Calculations on Ba2Fe13O22 (space group Cmce) with HSE06 yield a total magnetic moment per atom of 1.73 μB per atom.
Calculations on CoV (space group Pm-3m) (+1% [110] uniaxial strain) with MEAM (force field) yield a strain energy per atom of 0.794 meV/atom and a uniaxial stress (tension positive) of 2.236 GPa.
Calculations on WMo3Se8 (space group P-6m2) (-3% biaxial strain in the (0001) plane, other dimensions held) with GW (G₀W₀@r2SCAN) yield a computed band gap of 1.35 eV.
Calculations on Sr2PdLiAs2 (space group Pmmn) with SCAN+rVV10 (remark: doubtful: it includes the strain energy of another functional's geometry) yield an enthalpy of formation of -1.09 eV/atom.
Calculations on Mn3CoNi4 (space group P4/mmm) (-1.5% (001) biaxial strain) with PBEsol yield a volume per atom of 10.3 Å^3/atom.
With M06-HF, we obtain for La4PtO8 (space group Cmmm) (under an applied pressure of 6 GPa) a computed smallest valence-to-conduction band gap at the same k-point of 10.12 eV.
With HSE06, we obtain for Sn4CdSe2Te3 (space group R3m) a volume per atom of 29.5 Å^3/atom.
Experiment gives SiC (R3m) a volume of 10.35 Å³/atom (diffraction). With r2SCAN+D4, we obtain for 87R-silicon carbide (space group R3m) a volume per atom of 10.3 Å^3/atom.